{"formula": "YLuF6", "sg": "P2/m", "xc": "PET-MAD-S 1.6 (machine-learned potential)", "bulk modulus B [GPa]": 86}
{"formula": "GaSn2N", "sg": "P6_3/mmc, hexagonal", "xc": "PET-OMAD-S (machine-learned potential)", "bulk modulus B [GPa]": 60}
{"formula": "AuSn2", "sg": "Fm-3m", "case": "on the lattice of IrSn2", "xc": "PET-OMAD-S (machine-learned potential)", "bulk modulus B [GPa]": 150}
{"formula": "InSe", "sg": "Pnnm, orthorhombic", "observed": "InSe (3-layer polytype, R3m): bulk modulus 24 GPa (single crystal, single-crystal X-ray diffraction under pressure)", "xc": "DFT (PBEsol)", "bulk modulus B [GPa]": 32}
{"formula": "AlGa2P3", "sg": "P3m1, trigonal", "xc": "GFN1-xTB (tight binding)", "bulk modulus B [GPa]": 69}
{"formula": "Ag", "sg": "Fm-3m", "observed": "bulk modulus 103 GPa (fcc, polycrystal)", "xc": "revPBE", "bulk modulus B [GPa]": 74}
{"formula": "MgTiO3", "sg": "C2/m", "observed": "MgTiO3 (R-3): bulk modulus 161 GPa (single crystal, high-pressure single-crystal X-ray diffraction)", "xc": "SevenNet-0 (machine-learned potential)", "bulk modulus B [GPa]": 110}
{"formula": "MnFe2CoGe2", "sg": "P3m1, trigonal", "xc": "MACE-MPA-0 (machine-learned potential)", "bulk modulus B [GPa]": 151}